{"formula": "Mg2ZrHfO6", "sg": "P4/mmm", "xc": "GGA-PBE", "m_e* [m0]": 0.24}
{"formula": "orthorhombic AlInPAs", "sg": "Pmm2", "xc": "GGA-PBE", "remark": "doubtful", "static dielectric constant κ": 13.5}
{"formula": "cubic MnNa₂F₆", "sg": "Fm3̄m", "xc": "GGA-PBEsol", "mass density [g cm⁻³]": 3.179, "average nearest-neighbor distance [Å]": 2.010, "a [Å]": 7.658, "average distance from the Na site to its 12 nearest neighbors [Å]": 2.709}
{"formula": "In4C3", "sg": "R-3m", "xc": "SevenNet-0 (machine-learned potential)", "elastic stiffness c44 [GPa]": 42.37, "Poisson's ratio from the Hill-averaged bulk and shear moduli": 0.332, "aggregate compressional wave velocity V_P [km s⁻¹]": 5.340, "transverse sound velocity v_t of the polycrystalline aggregate [km s⁻¹]": 2.676, "Debye temperature (elastic) [K]": 349.9}
{"formula": "trigonal SnTiSi₂O₈", "sg": "P3", "case": "at a pressure of 1.5 GPa", "xc": "DFT-LDA", "V/N [Å3/atom]": 17.1}
{"formula": "WS₂", "case": "freestanding sheet, using the WSe₂ cell parameters", "xc": "rev-vdW-DF2", "E_vac − E_VBM [eV]": 5.75}
{"formula": "cubic PdNi₃", "sg": "Fm3̄m", "xc": "GGA-PBE", "a [Å]": 5.806, "mass density [g cm⁻³]": 9.589, "average nearest-neighbor distance [Å]": 2.514, "minimum Pd–neighbor distance d_min [Å]": 2.514}
{"formula": "sylvanite (AgAuTe₄)", "case": "biaxial ε_∥ = -3%, (100) plane", "xc": "PET-MAD-S 1.6 (machine-learned potential)", "strain energy [meV per atom]": 10.77, "mean in-plane stress (negative in compression) [GPa]": -2.035}
{"formula": "HfTiSi4", "sg": "Amm2", "case": "+2.4% uniaxial strain along [100]", "xc": "GGA-PBEsol", "a [Å]": 3.685, "unit-cell parameter b [Å]": 3.557, "cell length c [Å]": 13.81, "mass density [g cm⁻³]": 6.214, "average nearest-neighbor distance [Å]": 2.542, "shortest Si nearest-neighbour distance [Å]": 2.423}
{"formula": "NaCl-type LiBr", "case": "shear strain of +5.4% between the [001] and [110] directions", "xc": "HSE06@PBE", "calculated minimum direct band gap [eV]": 5.832, "experiment": "unstrained LiBr (rock salt, Fm-3m): band gap = 7.6 eV (mostly low-temperature values)"}
{"formula": "WV3C4", "sg": "P-3m1", "xc": "GGA-PBEsol", "mass density [g cm⁻³]": 8.461, "average nearest-neighbor distance [Å]": 2.110, "a [Å]": 2.857, "cell length c [Å]": 10.68, "average distance from the C site to its 6 nearest neighbors [Å]": 2.123}
{"formula": "2H graphite (C)", "case": "biaxial ε_∥ = +1%, (0001) plane", "xc": "rev-vdW-DF2", "strain energy [meV per atom]": 6.496, "mean in-plane stress (negative in compression) [GPa]": 11.86}
{"formula": "cubic RuPbO₃", "sg": "Pm3̄m", "xc": "GGA-PBE", "net magnetic moment μ [μB per atom]": 0.30}
{"formula": "rhombohedral AlGaAsSb", "sg": "R3m", "xc": "rev-vdW-DF2", "elastic stiffness c44 [GPa]": 28.32}
{"formula": "tetragonal SnZrCa₂O₆", "sg": "P4/mmm", "xc": "AM05", "V/N [Å3/atom]": 13.5}
{"formula": "rutile SnO₂", "sg": "P4₂/mnm", "case": "biaxial ε_∥ = +2.4%, (110) plane", "xc": "HSEsol", "calculated band-gap energy [eV]": 2.16, "experiment": "unstrained SnO2 (rutile, P42/mnm): band gap = 3.62 eV (298 K)"}
{"formula": "WTe₂", "case": "freestanding sheet", "xc": "HSE03", "calculated minimum direct band gap [eV]": 1.353}
{"formula": "monoclinic Cr₅Sr₂C₄", "sg": "C2/m", "xc": "GGA-PBE", "a [Å]": 5.082, "unit-cell parameter b [Å]": 10.64, "cell length c [Å]": 5.736, "β (conventional cell) [degrees]": 115.8}
{"formula": "Mn2ZnHgSb4", "sg": "P-3m1", "xc": "MACE-MPA-0 (machine-learned potential)", "remark": "not the ground state", "B_0 [GPa]": 41}
{"formula": "monoclinic Hf₄Se₇Te", "sg": "Pm", "xc": "B3LYP", "remark": "doubtful: the run may have ended in a false, metastable or unconverged electronic or spin state", "calculated band-gap energy [eV]": 0.00}
{"formula": "tetragonal Si₅C₂Ge₃", "sg": "I4̄m2", "xc": "GFN1-xTB (tight binding)", "V/N [Å3/atom]": 17.5}
{"formula": "orthorhombic NbTaO₄", "sg": "Cmmm", "xc": "GGA-PBE", "remark": "doubtful: it includes the strain energy of another functional's geometry", "enthalpy of formation [eV/atom]": -2.67}
{"formula": "monoclinic Mn₄ScEuP₄", "sg": "P2/m", "xc": "GGA-PBEsol", "a [Å]": 6.388, "unit-cell parameter b [Å]": 3.736, "cell length c [Å]": 6.446, "mass density [g cm⁻³]": 5.835, "average nearest-neighbor distance [Å]": 2.334, "β (conventional cell) [degrees]": 90.08}
{"formula": "monoclinic Na₅In₃O₄", "sg": "P2", "xc": "HSE", "calculated band-gap energy [eV]": 0.00}
{"formula": "orthorhombic W₃GeSi₅", "sg": "Imm2", "xc": "PET-MAD-S 1.6 (machine-learned potential)", "remark": "without LO-TO splitting", "highest-frequency Γ mode without LO–TO splitting [1/cm]": 450}
{"formula": "rhombohedral PbSnSi₆", "sg": "R3m", "xc": "GFN1-xTB (tight binding)", "remark": "without LO-TO splitting", "highest-frequency Γ mode without LO–TO splitting [1/cm]": 440}
{"formula": "tetragonal MgGeO₃", "sg": "P4mm", "case": "at a pressure of 1 GPa", "xc": "DFT-LDA", "V/N [Å3/atom]": 11.0, "experiment": "MgGeO3 (C2/c) at ambient pressure: volume = 10.88 Å³/atom (293 K, diffraction)"}
{"formula": "hexagonal MoSnS₄", "sg": "P6̄m2", "case": "biaxial ε_∥ = -0.75%, (0001) plane", "xc": "PET-MAD-S 1.6+D3(BJ) (machine-learned potential)", "lowest zone-center optical phonon frequency (negative if imaginary) [1/cm]": 38.32}
{"formula": "trigonal VGaC₂", "sg": "P3m1", "xc": "GGA-PBE", "enthalpy of formation [eV/atom]": 0.36}
{"formula": "alpha-GeTe", "case": "biaxial ε_∥ = -0.8%, (0001) plane", "xc": "DFT-LDA", "lowest zone-center optical phonon frequency (negative if imaginary) [1/cm]": 93.70}
{"formula": "Ba2SmCu3O7", "sg": "Pmmm", "case": "+2.4% biaxial strain in the (001) plane", "xc": "HSEsol", "calculated band-gap energy [eV]": 0.00}
{"formula": "trigonal Mn₂CoFe₃", "sg": "P3m1", "xc": "PET-OMat-S (machine-learned potential)", "V/N [Å3/atom]": 10.3}